Computed values

Pb5Sn3SSe7 [Pm, No. 6], neutral selenium antisite on the lead site (Se_Pb) (site 2 of 5), supercell size: 32 atoms, reference: pure elements by PBEsol -> formation energy 2.03 eV
Mg2IrZn2 [C2/c, No. 15] by r2SCAN -> shortest distance between two atoms 2.594 Å
PbCdSnS3 [P3m1], neutral Cd-on-Sn antisite, 24-atom cell, from the pure elements by PET-OMat-S (machine-learned potential) -> formation energy -0.07 eV
Ga4AlAsSb4 [R3m], Pb substituting for Al, 1 in 4 by HISS -> density of states within about 0.4 eV of the Fermi level 0.084 states/eV per atom
ordered W0.25Mo1.75N [Pmm2, No. 25], neutral tungsten antisite on the molybdenum site (W_Mo) (site 7 of 7), supercell size: 24 atoms, reference: pure elements by r2SCAN -> formation energy 0.39 eV
Pd3Ag4 [Immm, No. 71], (010) face, slab thickness = 4.0 Å by r2SCAN -> surface energy 1.36 J/m²
kagome-staircase Ni3V2O8, palladium-for-nickel substitution (Pd_Ni) (site 1 of 2), 1/6 substitution by HSE06 (remark: doubtful: the run may have ended in a false, metastable or unconverged electronic or spin state) -> calculated widest gap near the Fermi level 1.482 eV, calculated gap between filled and empty levels 1.482 eV, net spin moment of the cell 10 μB; vs experimental value: undoped Ni3V2O8 (Kagome staircase, Cmce): band gap 2.29 eV (single crystal, 300 K, optical absorption)
Ba2AgCu [P21/m, No. 11], (010) face, slab thickness = 6.9 Å by PBEsol -> surface energy 0.53 J/m²
ScHfZr2N4 [P2/m, No. 10], neutral hafnium antisite on the scandium site (Hf_Sc), 32-atom host supercell by BEEF-vdW -> density of states within about 0.4 eV of the Fermi level 0.294 states/eV per atom
MgPt2Ni [P4/mmm, No. 123], neutral nickel antisite on the magnesium site (Ni_Mg), 32-atom host supercell by PBEsol+DMFT -> largest lasting moment of a d shell in the paramagnet 0.419 μB, largest instantaneous moment of a d shell 1.063 μB
Sr3InO [Pm-3m, No. 221], neutral vacancy on the oxygen sublattice (V_O), supercell size: 40 atoms, reference: pure elements by MACE-MPA-0 (machine-learned potential) -> formation energy 5.93 eV
MgY2Au [P4/mmm, No. 123], (110) face, slab thickness = 5.2 Å by r2SCAN+D3(BJ)-ATM -> work function 3.59 eV